compound	symmetry	system	observed	method	remark	result
V<sub>5</sub>Co<sub>8</sub>	R-3m	-	-	GGA-PBEsol	-	heat of formation -0.13 eV per atom
Y<sub>3</sub>Rh<sub>2</sub>AuIn<sub>3</sub>	P31m	neutral Au<sub>Rh</sub>, 27 atoms per supercell, pure elements as reference	-	SCAN+rVV10	doubtful: it includes the strain energy of another functional's geometry	defect formation energy -0.68 eV
1T-SiTe<sub>2</sub>	-	-	-	r2SCAN+rVV10	doubtful	density of states N(E) averaged over approximately E<sub>F</sub> ± 0.4 eV 0.351 states/eV per atom
In3AlP3Sb	Pm	neutral Al-on-Sb antisite, 32-atom cell	-	r²SCAN	-	avg. 1NN radial relaxation around the defect (+ outward, − inward) -0.102 Å; largest displacement magnitude among host-lattice atoms 0.426 Å
Co<sub>10</sub>Ni<sub>5</sub>Pt	Immm	-	-	MACE-MPA-0 (machine-learned potential)	-	VRH shear modulus G 112.8 GPa; E<sub>Hill</sub> 289.2 GPa; highest zone-center phonon frequency of the computed cell 246.0 1/cm; ΔE<sub>mix</sub> vs. Cmmm Co<sub>5</sub>Pt<sub>3</sub> and Cmmm Co<sub>5</sub>Ni<sub>3</sub> 5.477 meV/atom; VRH Poisson's ratio 0.282; longitudinal acoustic velocity (polycrystalline average) 6.127 km/s
Ti<sub>7</sub>BiGa<sub>4</sub>N<sub>4</sub>	P-3m1	distant dopant pair	-	r²SCAN	-	shortest Bi···Bi pair distance d<sub>min</sub> 5.395 Å
Mg<sub>6</sub>RhAg(100) surface	I4/mmm	film 9.1 angstroms in thickness	-	HSE	-	WF 3.87 eV
Pb<sub>2</sub>STe(11-20) surface	R3m	film 10.6 angstroms in thickness	-	HISS	-	calculated lowest direct bandgap 1.995 eV
Ti3Pt	Pm-3n	-	volume = 15.91 Å³/atom (diffraction)	HSE	-	volume 15.7 A^3/atom
K<sub>3</sub>TaSe<sub>2</sub>Po<sub>2</sub>	Fmm2	W<sub>Ta</sub>, sublattice concentration 1/4	-	GGA-PBEsol	doubtful: the cell isn't fully relaxed	substitution energy E<sub>sub</sub> 2.19 eV
GdLa<sub>2</sub>O<sub>3</sub>	-	(10-10) slab, thickness ≈ 9 Å, indices referred to the ordered cell	-	GGA-PBEsol	-	lattice parameter a 3.523 Å; unit cell dimension b 8.761 Å; ⟨d<sub>NN</sub>⟩ 2.359 Å; geometric thickness (center to center of the outermost atoms) 7.933 Å
BeCd3Te4	P-43m	-	-	GGA-PBEsol	-	calculated maximum bandgap in the neighbourhood of the Fermi energy 1.245 eV; calculated HOMO-LUMO energy gap ΔE<sub>HL</sub> 1.245 eV